Simulation summary

ordered Hf0.25Ti0.75O2 in Cm by HSE06 → calculated widest band gap in the vicinity of the Fermi level 3.785 eV, calculated energy gap between occupied and unoccupied states 3.785 eV
Li2O in Fm-3m by HSE06 → calculated widest band gap in the vicinity of the Fermi level 6.636 eV, calculated energy gap between occupied and unoccupied states 6.636 eV [experiment: band gap 8.0 eV (single crystal)]
strontium ruthenium cobalt oxide (SrRuCoO6) in P312, point defect F_i^{0}, 27-atom cell by HSE06 (remark: doubtful) → calculated widest band gap in the vicinity of the Fermi level 0.913 eV, calculated energy gap between occupied and unoccupied states 0.913 eV, total spin magnetic moment of the cell 2 Bohr magnetons, highest spin magnetic moment among all atomic sites 1.259 Bohr magnetons
FrHO in Cmc2_1, point defect S_O, 8.33% S by RS-DDH → calculated widest band gap in the vicinity of the Fermi level 4.246 eV, calculated energy gap between occupied and unoccupied states 4.246 eV
Ga4Al3As7 in R3, neutral Ga-on-As antisite (next to 2 Al and 2 Ga), 56-atom cell by v2-sregTM → calculated widest band gap in the vicinity of the Fermi level 1.099 eV, calculated energy gap between occupied and unoccupied states 0.000 eV
ordered Mg0.5Cd0.5O in I-42d, point defect V_O^{0}, 32-atom cell by r2SCAN → calculated widest band gap in the vicinity of the Fermi level 1.274 eV, calculated energy gap between occupied and unoccupied states 1.274 eV
ordered Ga0.25Al0.75P0.5As0.5 in P3m1, point defect V_Al^{0} (next to 1 As and 3 P), 32-atom cell by WC (remark: doubtful: the moment doesn't fit the electron count, so bands are partly filled on this k-mesh) → calculated widest band gap in the vicinity of the Fermi level 1.048 eV, calculated energy gap between occupied and unoccupied states 0.000 eV
rock salt PbSe in Fm-3m by HISS → calculated widest band gap in the vicinity of the Fermi level 0.792 eV, calculated energy gap between occupied and unoccupied states 0.792 eV [experiment: band gap 0.26 eV (295 K, optical absorption edge)]
cubic MgZrF6 by HSE06 → calculated widest band gap in the vicinity of the Fermi level 9.151 eV, calculated energy gap between occupied and unoccupied states 9.151 eV
ordered Sc0.625In0.25Ga0.125N in Cm by HSE06 → calculated widest band gap in the vicinity of the Fermi level 2.352 eV, calculated energy gap between occupied and unoccupied states 2.352 eV
barium hafnium sulfide (Ba5Hf4S13) in I4/mmm by optB88-vdW → calculated widest band gap in the vicinity of the Fermi level 0.658 eV, calculated energy gap between occupied and unoccupied states 0.658 eV
CdZn2SSe2 in I-4m2, point defect P_Se, 1 in 10 by DD-r2SCANH → calculated widest band gap in the vicinity of the Fermi level 1.246 eV, calculated energy gap between occupied and unoccupied states 1.100 eV, total spin magnetic moment of the cell 1 Bohr magnetons, highest spin magnetic moment among all atomic sites 0.360 Bohr magnetons
intermetallic FeAl2 in Fddd by r2SCAN+rVV10 (remark: doubtful: the cells may be in different spin or electronic states, so their differences needn't come from the stated change) → calculated widest band gap in the vicinity of the Fermi level 0.367 eV
ordered Ga0.75Al0.25N in P3m1 by PBEsol → calculated widest band gap in the vicinity of the Fermi level 2.269 eV, calculated energy gap between occupied and unoccupied states 2.269 eV [experiment: Ga0.75Al0.25N (alloy, P63mc): band gap 3.95 eV (film, 106 nm, 300 K, spectroscopic ellipsometry)]
SnPt3S2Se6, point defect V_Se^{0} (site 2 of 6) in a sheet, 36-atom cell by HSE06 (remark: doubtful) → calculated widest band gap in the vicinity of the Fermi level 0.935 eV, calculated energy gap between occupied and unoccupied states 0.935 eV
In4Ga2P5As in Pm by HSE06 → calculated widest band gap in the vicinity of the Fermi level 1.312 eV, calculated energy gap between occupied and unoccupied states 1.312 eV
ZnFePO5 in P-1, point defect V_Fe^{0} (site 1 of 2), 32-atom cell by r2SCAN+rVV10 → calculated widest band gap in the vicinity of the Fermi level 0.956 eV, calculated energy gap between occupied and unoccupied states 0.956 eV
LiH3Se2O6 in Pc, neutral O vacancy (site 4 of 6), 48-atom cell by PBEsol → calculated widest band gap in the vicinity of the Fermi level 4.019 eV, calculated energy gap between occupied and unoccupied states 4.019 eV [experiment: undoped LiH3Se2O6 (Pc): optical gap 4.9 eV (single crystal, 298 K, approximate value, optical absorption edge)]
sodium yttrium silver selenide (NaY2AgSe4) in P2/m by DD-r2SCANH → calculated widest band gap in the vicinity of the Fermi level 2.909 eV, calculated energy gap between occupied and unoccupied states 2.909 eV
angelellite (Fe4As2O11) by GW (G0W0@r2SCAN) (remark: not the ground state) → calculated widest band gap in the vicinity of the Fermi level 2.544 eV, calculated energy gap between occupied and unoccupied states 2.544 eV
Cs2Al2P2O9 in P-1, point defect V_Al^{0}, 45-atom cell by HSE06 → calculated widest band gap in the vicinity of the Fermi level 3.567 eV, calculated energy gap between occupied and unoccupied states 0.216 eV, total spin magnetic moment of the cell 3 Bohr magnetons, highest spin magnetic moment among all atomic sites 0.783 Bohr magnetons
ordered Cd0.8Zn0.2S0.2Te0.8 in Cm, point defect As_Te (site 2 of 4), 1 in 12 by LDA → calculated widest band gap in the vicinity of the Fermi level 0.410 eV, calculated energy gap between occupied and unoccupied states 0.000 eV
Pb3CdS2Te2 in Pm by HSE06 → calculated widest band gap in the vicinity of the Fermi level 0.822 eV, calculated energy gap between occupied and unoccupied states 0.822 eV
ordered In0.25Ga0.75N in P-4m2, point defect Ga_In^{0}, 32-atom cell by r2SCAN → calculated widest band gap in the vicinity of the Fermi level 1.333 eV, calculated energy gap between occupied and unoccupied states 1.333 eV [experiment: In0.25Ga0.75N (alloy, P63mc): band gap 2.55 eV (film, 105 nm, 295 K, optical transmission)]